Calculated properties

Formula & Space group & System & Theory & Remark & Result & observed \\
\hline
CoP & Pnma & Cu substituting for Co, 1 in 16 & DFT (LDA) & - & DOS within ~0.4 eV of E$_{F}$ 0.515 states/eV per atom & - \\
CMoNNb & P6$_{3}$mc & - & DFT-PBE & - & DOS within ~0.4 eV of E$_{F}$ 0.285 states/eV per atom & - \\
C$_{3}$GeSi$_{4}$ & P$\bar{4}$3m & - & PW91 & doubtful & DOS within ~0.4 eV of E$_{F}$ 0.112 states/eV per atom & - \\
manganous sulfide & Fm$\bar{3}$m & - & DFT-PBEsol & not the ground state & DOS within ~0.4 eV of E$_{F}$ 0.626 states/eV per atom; spin polarization around the Fermi energy -20.73 %; maximum site-projected spin moment 3.830 Bohr magnetons & ordered moment 4.54 μB (for Mn, at 4.2 K, by neutron diffraction) \\
hcp nickel & P6$_{3}$/mmc & substitutional Cu ($\mathrm{Cu_{Ni}}$), dopant: Cu, 2.78% & DFT-PBEsol & - & DOS within ~0.4 eV of E$_{F}$ 1.609 states/eV per atom; spin polarization around the Fermi energy -70.10 %; net spin magnetisation per cell 22.42 Bohr magnetons; maximum site-projected spin moment 0.693 Bohr magnetons & - \\
niobium tungsten sulfide NbW$_{2}$S$_{6}$ & - & Bi at the S position ($\mathrm{Bi_{S}}$) (next to 1 Nb and 2 W) in a sheet, 1 out of 30 & DFT-r2SCAN & - & DOS within ~0.4 eV of E$_{F}$ 0.301 states/eV per atom & - \\
B1 scandium(III) nitride & - & neutral interstitial N ($\mathrm{N_{i}}$), 32-atom supercell & AM05 & doubtful & DOS within ~0.4 eV of E$_{F}$ 0.141 states/eV per atom & - \\
sodium aluminum silicide NaAlSi & P4/nmm & biaxially strained by +0.75% in the (001) plane & DFT-PBEsol & - & DOS within ~0.4 eV of E$_{F}$ 0.153 states/eV per atom & - \\
ScZnSi & P-6m2 & As substituting for Si, 1 in 12 & DFT-PBE & - & DOS within ~0.4 eV of E$_{F}$ 0.483 states/eV per atom & - \\
NbS$_{4}$Se$_{2}$Sn$_{2}$ & P3m1 & neutral interstitial Sn ($\mathrm{Sn_{i}}$), 36-atom supercell & DFT-r2SCAN & - & DOS within ~0.4 eV of E$_{F}$ 0.355 states/eV per atom & - \\
Mo2Co2Ni & I4/mmm & Ga substituting for Co, 1 in 10 & DFT-PBEsol & - & DOS within ~0.4 eV of E$_{F}$ 1.147 states/eV per atom; spin polarization around the Fermi energy -38.69 %; net spin magnetisation per cell 10.21 Bohr magnetons; maximum site-projected spin moment 1.024 Bohr magnetons & - \\
As$_{3}$PTh$_{4}$ & Im$\bar{3}$m & - & DFT-PBEsol & - & DOS within ~0.4 eV of E$_{F}$ 0.704 states/eV per atom; isotropic shear modulus μ (Hill approximation) 47.67 GPa; Young's modulus (Voigt–Reuss–Hill average) 124.7 GPa; max. Γ phonon freq. (computed cell) 186.9 1/cm; ν$_{H}$ 0.308; polycrystalline P-wave velocity 4.006 km s⁻¹ & - \\
barium germanide BaGe$_{3}$ & R$\bar{3}$m & - & DFT-r2SCAN & doubtful & DOS within ~0.4 eV of E$_{F}$ 0.396 states/eV per atom & - \\
Ag3Sb & Pmm2 & Cd substituting for Ag (site 3 of 3), 1 in 24 & DFT-PBEsol & - & DOS within ~0.4 eV of E$_{F}$ 0.275 states/eV per atom & - \\
tantalum tungsten sulfide TaWS$_{4}$ & P$\bar{6}$m2 & Br at the S position ($\mathrm{Br_{S}}$) (next to 3 Ta), 1 out of 16 & PBE+D3(BJ) & - & DOS within ~0.4 eV of E$_{F}$ 0.245 states/eV per atom & - \\
titanium zirconium niobium nitride TiZrNbN$_{3}$ & Fmm2 & - & DFT-PBEsol & - & DOS within ~0.4 eV of E$_{F}$ 0.432 states/eV per atom & - \\